Task: estimate the r2SCAN result for Ag<sub>2</sub>Cu<sub>2</sub>Al intermetallic (space group Imm2) (-1% uniaxial strain along [100]).
Answer: cell parameter a 2.858 Å, b lattice parameter 3.534 Å, unit-cell parameter c 14.25 Å, crystallographic density D<sub>x</sub> 8.534 g cm⁻³, average nearest-neighbor distance 2.648 Å and shortest Al–neighbor distance in the first coordination shell 2.589 Å

Q: What does r2SCAN+D3(BJ) give for C<sub>6</sub>H<sub>8</sub>N<sub>3</sub>O<sub>5</sub>Re (space group P-1) (at 6 GPa)?
A: The cell parameter a is 4.664 Å, the b lattice parameter is 8.735 Å, the unit-cell parameter c is 9.723 Å, the crystallographic density D<sub>x</sub> is 3.396 g cm⁻³, the average nearest-neighbor distance is 1.224 Å and the maximum distance from Re to its first-shell neighbors is 1.735 Å.

Q: What does HSE06 give for Pb<sub>5</sub>CdSeTe<sub>5</sub> (space group P3m1) (-2.4% biaxial strain in the (0001) plane)?
A: The cell parameter a is 4.408 Å, the unit-cell parameter c is 22.61 Å, the crystallographic density D<sub>x</sub> is 8.143 g cm⁻³, the average nearest-neighbor distance is 3.143 Å, the shortest Pb–neighbor distance in the first coordination shell is 3.092 Å and the maximum distance from Pb to its first-shell neighbors is 3.234 Å.

Q: What does PBEsol give for NiPd<sub>2</sub>Fe intermetallic (space group P4/mmm) (+2% biaxial strain in the (001) plane)?
A: The cell parameter a is 3.850 Å, the unit-cell parameter c is 3.538 Å, the crystallographic density D<sub>x</sub> is 10.37 g cm⁻³, the average nearest-neighbor distance is 2.614 Å, the shortest Fe–neighbor distance in the first coordination shell is 2.614 Å and the maximum distance from Fe to its first-shell neighbors is 2.722 Å.

Task: estimate the r2SCAN+D3(BJ) result for C2H2N2O (space group Pnma).
Answer: cell parameter a 8.527 Å, b lattice parameter 5.038 Å, unit-cell parameter c 7.065 Å, crystallographic density D<sub>x</sub> 1.533 g cm⁻³ and average nearest-neighbor distance 1.117 Å
As measured, it has a = 8.519, b = 5.427, c = 7.235 Å (single crystal, 293 K, single-crystal X-ray diffraction, on the paper's own axes).

Q: What does rev-vdW-DF2 give for AsOF (space group P2<sub>1</sub>)?
A: The cell parameter a is 4.003 Å, the b lattice parameter is 4.407 Å, the unit-cell parameter c is 5.633 Å, the crystallographic density D<sub>x</sub> is 3.693 g cm⁻³, the average nearest-neighbor distance is 1.814 Å and the lattice angle β of the conventional cell is 95.88 degrees.

Task: estimate the r2SCAN result for scrutinyite-type SnO<sub>2</sub> (-4.5% biaxial strain in the (100) plane).
Answer: cell parameter a 4.980 Å, b lattice parameter 5.494 Å, unit-cell parameter c 5.012 Å, crystallographic density D<sub>x</sub> 7.300 g cm⁻³, average nearest-neighbor distance 2.011 Å and shortest Sn–neighbor distance in the first coordination shell 2.011 Å
As measured, SnO2 (Pbcn) has a = 4.714, b = 5.727, c = 5.214 Å (powder, X-ray diffraction, on the paper's own axes). As measured, unstrained SnO2 (cassiterite, P42/mnm) has a density of 7 g/cm³ (synthetic).

Task: estimate the r2SCAN result for Mg<sub>2</sub>Zr<sub>2</sub>PdAuIn<sub>2</sub> (space group P-4m2).
Answer: cell parameter a 4.836 Å, unit-cell parameter c 6.761 Å, crystallographic density D<sub>x</sub> 8.024 g cm⁻³ and average nearest-neighbor distance 2.942 Å